First-principles data

## KAg3ZrSe4 (P-43m, No. 215)
PBEsol results
remark: without LO-TO splitting
maximum zone-center phonon frequency (no LO-TO splitting): 288 cm⁻¹

## Ti2Pt2PbSi (R3m, No. 160), keeping the Ti2Pt2GeSi lattice
PBEsol results
calculated direct band gap: 1.205 eV

## CoPdCu2N (P4/mmm, No. 123)
OFR2 results
N(E) within ~0.2 eV of EF: 0.542 states/eV per atom
spin polarization near the Fermi level: -60.69 %
highest spin moment of any atom: 1.338 μ_B

## Heusler TiCo2Al, uniaxial [110] strain of -1%
r2SCAN results
total magnetic moment per atom: 0.25 μB per atom
experiment: unstrained TiCo2Al (L2_1, Fm-3m): saturation moment per atom 0.177 μB

## BaAg2GeSSe3 (P1, No. 1), uniaxial [100] strain of -1%
HSE06 results
d_max from S to its first coordination shell: 2.778 Å
mean transverse normal strain: 0.295 %

## ZrAgZn4 (F-43m, No. 216)
r2SCAN results
remark: without LO-TO splitting
maximum zone-center phonon frequency (no LO-TO splitting): 281 cm⁻¹

## CuIrGa2 (Fm-3m, No. 225)
PBEsol results
formation energy: -0.21 eV/atom

## hexagonal InGaO3 (P63/mmc, No. 194)
r2SCAN results
volume per atom: 11.6 Å3/atom
experiment: volume 11.42 Å³/atom (diffraction)